First-principles data

Crystal & Space group & Case & Theory & Remark & Effective mass of electrons [m_e] & experiment \\
\hline
sulfur diiodide & P4₂/mnm & - & r2SCAN+D3(BJ) & doubtful & 0.44 & - \\
disodium tin trioxide & Cmcm & - & DFT (r2SCAN) & - & 0.42 & - \\
α-Ga2O3 & R-3c & +2% uniaxial strain along [0001] & DFT (LDA) & - & 0.22 & Ga2O3 (alpha (corundum, rhombohedral), R-3c): electron mass 0.316 m_e (film, along c, infrared ellipsometry) \\
Zn4SnSiO8 & F-43m & +2.4% shear strain between [110] and [001] & DFT (PBEsol) & doubtful: the differences between the cells may be largely numerical noise or rounding & 0.24 & - \\
ordered Na₀.₇₅Rb₀.₂₅F & Pm3̄m & - & PBE+D3 & - & 1.11 & - \\
MgSnZn2O4 & P-42m & +0.8% uniaxial strain along [001] & PBE+D3 & doubtful & 0.52 & - \\
SrPbTi₂O₆ & Pmm2 & at a pressure of 16 GPa & mBJ & - & 0.81 & - \\
In₂GaP₃ & Imm2 & +0.75% [100] uniaxial strain & PBE+D3 & - & 0.06 & - \\
HfSi2O6 & C222 & at 4 GPa & DFT (PBEsol) & - & 0.56 & - \\
Ga₄Al₃N₇ & R3m & - & DFT (PBEsol) & - & 0.22 & - \\
Sr2ZnN2 & I4/mmm & +2% biaxial strain in the (100) plane, other dimensions held & DFT (LDA) & - & 0.31 & - \\
RbLi₆BiO₆ & R3̄m & - & DFT (PBEsol) & - & 0.46 & - \\